First-principles data

Q: What does r²SCAN give for Mg4SnTe2 [P3m1, no. 156]?
A: The calculated band gap Eg is 0.9 eV.

Task: estimate the HSE06 result for SrIn2As2 [P63/mmc, no. 194].
Answer: calculated band gap Eg 0.3 eV

Q: What does PBEsol+DMFT at 600 K with a fixed double counting, paramagnetic give for Ta3Co2B3Te [C2/m, no. 12] (double counting: fixed, kelvin: 600)?
A: The calculated paramagnetic-phase band gap from dynamical mean-field theory is 0.0 eV, the DMFT quasiparticle mass enhancement m*/mb is 1.2, the DMFT-calculated electronic heat capacity coefficient per f.u. is 12.6 mJ/(mol K²), the maximum persistent local moment μ_loc (one Cartesian component, paramagnetic DMFT) is 0.2 Bohr magnetons and the largest instantaneous local magnetic moment along one axis from DMFT is 1.44 Bohr magnetons.

Task: estimate the r²SCAN+D3 result for 4H diamond (carbon) [P63/mmc, no. 194].
Answer: volume 6 Å3/atom
Experimentally, C (Fd-3m) has a volume of 5.67 Å³/atom (293 K, diffraction).

Q: What does r²SCAN give for Ta5Ga3C [P63/mcm, no. 193]?
A: The net magnetic moment μ is 0.0 μ_B/atom.

Q: What does r²SCAN+rVV10 give for RbSnIO6 [P6322, no. 182]?
A: The calculated band gap Eg is 3.1 eV.

Q: What does r²SCAN+rVV10 give for RbBBrF3 [C2/m, no. 12]?
A: The formation energy per atom is -2.7 eV atom⁻¹.

Q: What does HSE06 give for In3GaP4 [Pm, no. 6]?
A: The formation energy per atom is -0.4 eV atom⁻¹.

Q: What does HSEsol give for Ba2TaIrSe6 [P-3m1, no. 164]?
A: The calculated direct band gap is 1.04 eV, the ρ is 7.31 g/cc and the E_hull (compound itself excluded from the hull) is 62 meV per atom.

Task: estimate the HSE06 result for CsTlCl4 [I41/a].
Answer: calculated direct band gap 3.97 eV

Task: estimate the r²SCAN result for CaGdCu2Ge2 [P-3m1, no. 164].
Answer: shear modulus G 41.1 GPa and Young's modulus 104 GPa

Q: What does r²SCAN+rVV10 give for Cs10Fe2O3Te5 [P-3m1, no. 164]?
A: The ρ is 4.02 g/cc, the E_hull (compound itself excluded from the hull) is 36 meV per atom and the cohesion energy is 3.28 eV atom⁻¹.

Q: What does r²SCAN with independent particles and G0W0's gap give for Na3PSe2S2 [P21212, no. 18] (gap: G0W0, wavelength: 365, thickness: 500)?
A: The polarization anisotropy of the absorption onset is 0.08 eV, the absorption coefficient at 365 nm is 0.00 per μm, the high-frequency dielectric constant ε∞ in the independent-particle approximation is 4.11 and the νd is 25.0.

Q: What does r²SCAN give for Li3P7 [R3c]?
A: The net magnetic moment μ is 0.0 μ_B/atom.

Q: What does PBEsol give for Na3Fe2S4 [Cmmm, no. 65]?
A: The ρ is 2.78 g/cc and the D(EF) is 0.15 per eV per atom.
When Na3Fe2S4 (Pnma) is measured, the density is 2.71 g/cm³ (X-ray density, X-ray diffraction).

Task: estimate the PBEsol+DMFT at 600 K result for NiCo2O6 [P-31m] (double counting: following, kelvin: 600).
Answer: magnetic-ion contribution to the states at the poorer edge of the DMFT gap (0 if there is no gap or a wide band sets it) 0.0 %

Task: estimate the r²SCAN+U result for La2NiAlO6 [C2/m].
Answer: volume 11 Å3/atom

Task: estimate the r²SCAN result for orthorhombic cobalt monophosphide.
Answer: ρ 6.60 g/cc, cohesion energy 4.56 eV atom⁻¹ and D(EF) 0.308 per eV per atom
Measurements on CoP (Pnma) find a density of 6.24 g/cm³ (MnP type).

Q: What does r²SCAN+rVV10 give for Cs2Tl4Se3 [P-1, no. 2]?
A: The formation energy per atom is -0.7 eV atom⁻¹.

Task: estimate the r²SCAN+rVV10 result for HfNCl [R-3m].
Answer: ρ 7.46 g/cc, E_hull (compound itself excluded from the hull) -159 meV per atom and cohesion energy 6.46 eV atom⁻¹

Q: What does r²SCAN+rVV10 give for Cu2Mg4TiO8 [I4/mmm]?
A: The ρ is 4.51 g/cc, the E_hull (compound itself excluded from the hull) is 81 meV per atom, the cohesion energy is 5.32 eV atom⁻¹ and the D(EF) is 0.22 per eV per atom.

Q: What does r²SCAN give for LaBiCu2S4 [P21]?
A: The ρ is 6.01 g/cc and the cohesion energy is 4.23 eV atom⁻¹.

Task: estimate the r²SCAN result for VW2CP [Cmcm].
Answer: maximum magnetic moment on an individual atom 0.45 Bohr magnetons, μ0M 0.00 T, abs((N_↑ − N_↓)/(N_↑ + N_↓)) at EF 0.0 % and E(lowest non-FM order) − E(FM) -2 meV per magnetic atom

Q: What does PBE give for erbium orthoaluminate perovskite?
A: The formation energy per atom is -3.3 eV atom⁻¹.

Q: What does PBE give for Li2BaGeSe4 [I-42m] (no spin)?
A: The formation energy per atom is -1.2 eV atom⁻¹.

Q: What does HSE06 give for post-perovskite calcium metastannate?
A: The calculated direct band gap is 4.33 eV.

Task: estimate the r²SCAN+rVV10 result for La3RuI3 [P21/m].
Answer: net magnetic moment μ 0.0 μ_B/atom

Task: estimate the r²SCAN+rVV10 result for Ce3Au3Bi4 [I-43d].
Answer: volume 27 Å3/atom

Task: estimate the r²SCAN result for YZrO2N [P-3m1].
Answer: formation energy per atom -3.0 eV atom⁻¹

Task: estimate the r²SCAN result for NaMn2SbSe [I4mm, no. 107].
Answer: net magnetic moment μ 0.0 μ_B/atom

Q: What does r²SCAN give for LiYS2 [R-3m]?
A: The bulk modulus K is 51 GPa.

Task: estimate the r²SCAN result for Mn2Au2SnSb [P-4m2].
Answer: maximum magnetic moment on an individual atom 4.35 Bohr magnetons, μ0M 0.81 T, abs((N_↑ − N_↓)/(N_↑ + N_↓)) at EF 61 % and E(lowest non-FM order) − E(FM) 85 meV per magnetic atom